Simulation summary

Crystal & Space group & Case & Method & Remark & Result & experimental value \\
\hline
TiGeO4 & Cmmm & on the lattice of ZrGeO4 & PBE0 & - & calculated minimum direct band gap 3.030 eV & - \\
AlCu4GaMnZn & P4/mmm & - & PBEsol+DMFT & - & maximum dynamically screened moment of a d shell in the paramagnetic state 3.155 μ_B; highest instantaneous on-site magnetic moment of the d electrons 3.364 μ_B & - \\
AuF6P & F-43m & - & r²SCAN & - & total-energy difference E − E_Fm-3m -34.68 meV/atom & - \\
Ca2Cu2InLaSe6 & Pm & - & GGA-PBEsol & - & E_form -1.2 eV/atom & - \\
C6H4F4Br2P2 & P-1 & at p = 4.5 GPa & PET-OMAD-S+D3(BJ) (machine-learned potential) & - & V/N 12 Å3/atom & - \\
Ru4Ta5W & P4/mmm & - & GGA-PBEsol & doubtful: the cell is unstable against strain in DFT & elastic stiffness coefficient c11 280.8 GPa; elastic stiffness coefficient c12 319.9 GPa; elastic stiffness coefficient c13 206.7 GPa; elastic stiffness coefficient c33 399.6 GPa; elastic stiffness coefficient c44 90.59 GPa & - \\
CsLaS2 & R-3m & - & r²SCAN & - & calculated minimum direct band gap 3.017 eV & - \\
Bi3CuLa2Rh4 & P-4m2 & - & N12 & - & DOS near E_F (about ±0.2 eV) 0.638 states/eV per atom & - \\
I6KLaLi2 & R3 & - & PBEsol+D3(BJ) & - & calculated minimum direct band gap 3.095 eV & - \\
Ge3Ni7Si & P-6m2 & - & SevenNet-l3i5 (machine-learned potential) & - & elastic stiffness coefficient c44 30.49 GPa; Poisson's ratio ν_H in the Hill approximation 0.402; polycrystalline longitudinal sound velocity 5.337 km/s; transverse sound velocity v_t of the polycrystalline aggregate 2.156 km/s; elastic Debye temperature θ_D 316.2 K & - \\
AlHf5Zn4 & P4/mmm & - & LDA & - & DOS near E_F (about ±0.2 eV) 0.512 states/eV per atom & - \\
SnSiAs2 & I-42d & - & r²SCAN & - & reflectance at 589 nm 53.63 %; refractive index n (λ = 589 nm) 3.976; extinction coefficient k at 589 nm 3.089; refractive index n (λ = 193 nm) 0.965; extinction coefficient k at 193 nm 2.249 & - \\
RuSiZr & Pnma & under uniaxial strain of +2.4% in the [001] direction, other dimensions fixed & SevenNet-0 (machine-learned potential) & - & strain energy per atom 6.377 meV/atom; σ_uniaxial (tensile > 0) 5.105 GPa & - \\
sodium niobate (NaNbO3) & P4mm & - & TASK & doubtful & electron band mass 0.46 m_e & - \\
Si5Te6 & C2/m & - & GGA-PBEsol & - & DOS near E_F (about ±0.4 eV) 0.394 states/eV per atom & - \\
Co8Ta & I4/mmm & ferromagnetic order & optPBE-vdW & - & magnetic moment per atom 1.1 Bohr magnetons per atom & - \\
CuErGe & P6_3/mmc & - & PET-OMat-S (machine-learned potential) & - & V/N 19 Å3/atom & - \\
As2AuBa2Cu & P-6m2 & at p = 2 GPa & r²SCAN & - & V/N 26 Å3/atom & - \\
V5NiSi2 & P-4m2 & - & GGA-PBEsol & - & DOS near E_F (about ±0.2 eV) 1.083 states/eV per atom; modulus of rigidity (Hill average) 86.82 GPa; VRH Young's modulus 229.0 GPa; elastic stiffness coefficient c11 296.1 GPa; elastic stiffness coefficient c12 196.5 GPa; elastic stiffness coefficient c13 124.0 GPa & - \\
As3WY & P2_1/m & biaxially strained by -1.5% in the (001) plane & r²SCAN & - & strain energy per atom 3.056 meV/atom; average of the two in-plane principal stresses (tension taken as positive) -1.032 GPa & - \\
F6Na2Th & Immm & - & GGA-PBEsol & - & crystallographic density D_x 5.011 g/cm^3; mean nearest-neighbour distance 2.314 Å; a 4.046 Å; b 5.557 Å; c 11.55 Å; mean distance d_avg of the 8 nearest atoms from the Th site 2.323 Å & - \\
Cr3Si-type trimolybdenum silicide & - & -4.5% uniaxial deformation along [001] & PET-OMAD-S (machine-learned potential) & - & V/N 14 Å3/atom & unstrained Mo3Si (Pm-3n): volume = 14.58 Å³/atom (diffraction) \\
Al3EuMg & I-4m2 & - & GGA-PBEsol & - & E_form -0.3 eV/atom & - \\
naquite (iron monosilicide) & - & - & GGA-PBEsol & - & V/N 11 Å3/atom & - \\
wolframite nickel tungstate & - & - & GGA-PBEsol & - & largest on-site spin moment 1.506 μ_B & ordered moment = 2.25 μB (single crystal, for Ni, single-crystal neutron diffraction) \\
FeGaY & P4/nmm & - & r²SCAN & doubtful: two programs disagree under PBEsol & extinction coefficient k at 589 nm 2.686 & - \\
Ta3Sb2 & R-3m & - & MACE-MPA-0 (machine-learned potential) & - & lowest ω_opt(Γ) (< 0 if imaginary) 31.79 1/cm & - \\
Hf2SSe5 & Pm & keeping the Ti2Se5S lattice & rev-vdW-DF2 & - & calculated bandgap 0.0 eV & - \\
Cr2SbTe6 & P-31m & - & HSE & - & largest on-site spin moment 3.133 μ_B & - \\
Ga4AlBAs6 & P3m1 & +2% biaxial strain in the (11-20) plane & HSE & - & V/N 22 Å3/atom & - \\
Hf4MoSi3 & I4/mcm & +1.6% biaxial strain in the (110) plane & r²SCAN & - & calculated bandgap 0.0 eV & - \\
Ca2TiO4 & P4122 & +0.5% uniaxial strain along [001] & HSE & - & calculated bandgap 4.9 eV & - \\